First-principles data

hexagonal Be3Tc (space group No. 194) was studied in r²SCAN, where its enthalpy of formation equals -0.2 eV/atom.
Within r2SCAN+rVV10, anti-CdCl2-type caesium oxide is found to have an enthalpy of formation of -1.2 eV/atom. As measured, it has a formation enthalpy of -346 kJ/mol (hexagonal, 298 K).
Within r²SCAN, monoclinic Zn2HgGe3I12 (space group No. 6) is found to have a calculated band gap of 1.1 eV.
Within r²SCAN, the (3 3 1) face of cubic Pt7Ge (space group No. 225) is found to have a surface energy per unit area of 1.6 J/m2.
Within r2SCAN+rVV10, the (10-12) surface of PrOs2 (space group P63/mmc) is found to have a surface energy per unit area of 2.1 J/m2.
RhIn3 (space group P42/mnm) was studied in r²SCAN, where its modulus of rigidity equals 49 GPa and its Young modulus equals 125 GPa.
Within HSE06, Rb2MgO2 (space group Ibam) is found to have an average volume per atom of 19 Å³/atom.
tetragonal PtRb2H4 (space group No. 136) was studied in r²SCAN, where its average volume per atom equals 21 Å³/atom.
Within r2SCAN+U+rVV10, rhombohedral V2Mn13O30 (space group No. 148) is found to have an exfoliation energy per unit area of 10.8 meV/Å².
rhombohedral Au2Ta2TiC2 (space group No. 166) was studied in r²SCAN, where its calculated band gap equals 0.0 eV.
orthorhombic Al2GaAgP2S2 (space group No. 26) was studied in derived from a search for surface states (r2SCAN), where its bulk bandgap retention at the surface with a semilocal functional equals 98 %.
monoclinic B29C14N29 (space group No. 8) was studied in r2SCAN+rVV10, where its enthalpy of formation equals -1.1 eV/atom.
Within r²SCAN, monoclinic Ga3Fe7 (space group No. 12) is found to have a net magnetic moment μ of 1.8 μ_B/atom.
Within r²SCAN, Na2BiSbSe4 (space group P2/m) is found to have an enthalpy of formation of -0.8 eV/atom.
Within HSE06, monoclinic boron thiophosphate (BPS4) (space group No. 4) is found to have a calculated band gap of 3.5 eV. Experiment gives BPS4 (alloy, Ibam) a band gap of 3.3 eV (UV-vis-NIR spectroscopy).
PbBi3Ge5O14(AsO4) (space group P1) was studied in r2SCANh, where its average volume per atom equals 15 Å³/atom.
Within r2SCAN+rVV10, the (1 1 0) face of monoclinic ordered Sr0.5Ca0.5I2 (space group No. 13) is found to have a surface energy per unit area of 0.2 J/m2.
Within r²SCAN, Pd7Te3 (space group C2/m) is found to have a theoretical density of 10.45 g/cm3, a formation energy with respect to competing phases of 102 meV/atom, a cohesive energy per atom of 3.77 eV/atom and a DOS at the Fermi level of 0.58 per eV per atom.
Within the study of adsorption in BEEF-vdW (on RPBE's structures), the (1 0 0) face of monoclinic Al3Pt6Ge2Si (space group No. 4) is found to have a BEEF-vdW ensemble spread of the H* binding energy of 0.09 eV, a Bayesian error estimate for the CO adsorption energy (BEEF-vdW) of 0.10 eV and a standard deviation of E_ads(H) − E_ads(CO) over the BEEF-vdW ensemble of 0.07 eV.
NdYB2N4 (space group R32) was studied in r²SCAN, where its theoretical density equals 5.50 g/cm3 and its formation energy with respect to competing phases equals 24 meV/atom.
Within r²SCAN, the (12-31) face of hexagonal Pt9Sc5Si7 (space group No. 174) is found to have a surface energy per unit area of 1.7 J/m2.
Within r²SCAN, orthorhombic VNaB2O6 (space group No. 36) is found to have a theoretical density of 2.11 g/cm3, a formation energy with respect to competing phases of 54 meV/atom and a cohesive energy per atom of 6.00 eV/atom.
Within r2SCAN+rVV10, rhombohedral In2Na4Te3 (space group No. 166) is found to have a theoretical density of 4.14 g/cm3, a formation energy with respect to competing phases of 63 meV/atom and a cohesive energy per atom of 2.71 eV/atom.
trigonal Sn6Cu6Li11Na (space group No. 156) was studied in r2SCAN+rVV10, where its average volume per atom equals 16 Å³/atom.
The (1 0 0) face of tetragonal Sn5Ag2YTe8 (space group No. 139) was studied in the study of adsorption in HSE06+D4 (starting from r2SCAN's structures), where its ΔE_ads of H (HSE06-D4) equals -0.19 eV, its energy of adsorption of CO from the D4-corrected HSE06 hybrid functional equals -0.40 eV and its E_ads(H) − E_ads(CO) (HSE06+D4) equals 0.20 eV.
Within r²SCAN, cubic Cu2Sr3F12 (space group No. 230) is found to have a theoretical density of 4.01 g/cm3, a formation energy with respect to competing phases of 19 meV/atom and a cohesive energy per atom of 4.40 eV/atom.
olivine-type ErNaGeO4 was studied in HSE06, where its enthalpy of formation equals -2.6 eV/atom.
Within HSE06, hexagonal ScCsO2 (space group No. 194) is found to have a calculated smallest valence-to-conduction band separation at the same k-point of 4.42 eV.
BeZrTe (space group P-3m1) was studied in r2SCAN+rVV10, where its modulus of rigidity equals 29 GPa and its Young modulus equals 74 GPa.
Within r2SCAN+U, CoRh2O4 (space group Fd-3m) is found to have a modulus of rigidity of 61 GPa and a Young modulus of 167 GPa.
orthorhombic NO2IrF6 (space group No. 65) was studied in HSE06, where its calculated smallest valence-to-conduction band separation at the same k-point equals 2.08 eV.
Bi3InTe6 (space group R3m) was studied in r2SCAN+rVV10, where its enthalpy of formation equals -0.3 eV/atom.